Computed values

Mg2InSbN4 in Pmn21 was studied in r2SCANh, where its net magnetic moment μ equals 0.00 μB per atom. Within r²SCAN, Cs2Ag2BeAs2 in C2/m is found to have a net magnetic moment μ of 0.00 μB per atom. Within r2SCAN+rVV10, In2BiAs in I-42d is found to have a net magnetic moment μ of 0.00 μB per atom. GdFeO3-type YTiO3 was studied in r2SCAN+U, where its net magnetic moment μ equals 0.20 μB per atom. Experimentally, YTiO3 (Pnma) has a saturation moment per atom of 0.168 μB (orthorhombic GdFeO3-type perovskite, single crystal, 5 K, SQUID magnetometry). Ba3BiIr2O9 in C2/c was studied in r²SCAN, where its net magnetic moment μ equals 0.00 μB per atom. Cr7Ge in P-4m2 was studied in r²SCAN, where its net magnetic moment μ equals 0.26 μB per atom. NaIn4Ru3O14 in C2 was studied in r²SCAN, where its net magnetic moment μ equals 0.00 μB per atom. TiMoC2 in P63/mmc was studied in GGA-PBEsol, where its net magnetic moment μ equals 0.00 μB per atom.